## Na4 O5 U1 in I4/m, No. 87, (001) surface plane, thickness t = 6.9 Å
GGA-PBEsol results
ionization potential (IP): 3.97 eV

## MgPSe3, sheet
r²SCAN+D3(BJ) results
ionization potential (IP): 6.26 eV

## Ca1 Rb2 Se4 Sn2 in C2/m, No. 12, (010) surface plane, thickness t = 8.3 Å
mBEEF results
ionization potential (IP): 4.49 eV

## AlGeO3 in P-31m, (10-10) surface, 12.6 Å film
GGA-PBEsol results
ionization potential (IP): 6.63 eV

## Ba3In2O4S2 in I4/mmm, (101) surface, 12.7 Å film
GGA-PBEsol results
ionization potential (IP): 4.62 eV

## perite PbBiO2Cl, (110) surface plane, thickness t = 15.3 Å
LAK results
ionization potential (IP): 5.53 eV

## Sb2SeTe2, sheet
rVV10 results
ionization potential (IP): 5.29 eV

## Al3 As5 B1 In1 in R3m, No. 160, (11-20) surface plane, thickness t = 7.9 Å
TASK results
ionization potential (IP): 5.27 eV

## Hf1 Te1, slab model of the (11-20) surface, ~7 Å thick
GGA-PBEsol results
ionization potential (IP): 3.75 eV

## F6 Ni1 Sn2, Pt_Ni center in a sheet, 1 in every 4 substituted
HSE12 results
remark: doubtful
ionization potential (IP): 7.92 eV

## Ce1 S2 in P4/nmm, No. 129, (100) surface plane, thickness t = 16.0 Å
r²SCAN results
ionization potential (IP): 6.59 eV

## In1 P1 Rb1 in C2/m, No. 12, (010) surface plane, thickness t = 4.2 Å
optB88-vdW results
ionization potential (IP): 2.16 eV

## Ba2 In2 O5 in C2/m, No. 12, (001) surface plane, thickness t = 11.9 Å
HISS results
ionization potential (IP): 6.26 eV

## Hg1 Pb2 S3 in C2/m, No. 12, (100) surface plane, thickness t = 6.0 Å
HSE results
ionization potential (IP): 4.86 eV

## As1 P1 Sr2 Zn1, slab model of the (100) surface, thickness t ≈ 14 Å (ordered-cell indices), N substitution at the outermost P sites
r²SCAN results
ionization potential (IP): 2.68 eV

## YH2Cl in P6/mmm, (11-20) surface, 3.8 Å film
HSE results
ionization potential (IP): 6.85 eV

## Cd2 Mg2 S3 Te1 in P3m1, No. 156, (11-20) surface plane, thickness t = 4.2 Å
LDA results
ionization potential (IP): 6.21 eV

## Au1 K1 Se1 in Cmcm, No. 63, (010) surface plane, thickness t = 12.2 Å
GGA-PBEsol results
ionization potential (IP): 4.36 eV

## GeGaSbSe in P3m1, sheet, 2 layers
r²SCAN+D3(BJ) results
remark: doubtful
ionization potential (IP): 5.13 eV

## Ba1 Ge1 Mg1 in P2_13, No. 198, (110) surface plane, thickness t = 5.1 Å
vdW-DF-C09 results
ionization potential (IP): 1.83 eV

## Cd2 Pb1 Se3 in C2/c, No. 15, (010) surface plane, thickness t = 18.5 Å
r²SCAN+rVV10 results
ionization potential (IP): 4.79 eV

## orthorhombic CaSnO3, (100) surface plane, thickness t = 11.4 Å
N12 results
ionization potential (IP): 6.08 eV
observed: CaSnO3 (Pnma): ionisation energy 8.207 eV (film, 17 nm, in situ UPS)

## In2 Se6 Ti3 in C2/m, No. 12, (010) surface plane, thickness t = 5.3 Å
HSE results
ionization potential (IP): 5.12 eV

## CdI2-type CaI2 in P-3m1, sheet, 2 layers
r²SCAN+D3(BJ) results
ionization potential (IP): 7.01 eV

## Hg2 Se1 Te3 Zn2 in P3m1, No. 156, (11-20) surface plane, thickness t = 4.4 Å
GGA-PBEsol results
ionization potential (IP): 5.47 eV

## Cs2 Mg1 Sn1 Te4 in I-42m, No. 121, (100) surface plane, thickness t = 9.0 Å
PBEsol+D3(BJ) results
ionization potential (IP): 5.33 eV

## Ruddlesden-Popper Ba2SnO4 in I4/mmm, (100) surface, 6.2 Å film
r²SCAN results
ionization potential (IP): 3.96 eV

## Mg1 Te1, slab model of the (010) surface, ~14 Å thick
HSE12 results
ionization potential (IP): 6.51 eV

## Ag1 Br4 Cs5 in I4/mmm, No. 139, (110) surface plane, thickness t = 10.8 Å
GGA-PBEsol results
ionization potential (IP): 3.61 eV

## Bi2 O2 Sr2 Te3 in C2/m, No. 12, (010) surface plane, thickness t = 8.5 Å
vdW-DF2 results
ionization potential (IP): 4.58 eV

## Al1 As2 Ga3 N2 in Cm, No. 8, (010) surface plane, thickness t = 8.9 Å
LDA results
ionization potential (IP): 4.78 eV

## Ga3 In2 P2 Sb3 in Cm, No. 8, (010) surface plane, thickness t = 4.2 Å
r²SCAN+D3(BJ)-ATM results
ionization potential (IP): 5.23 eV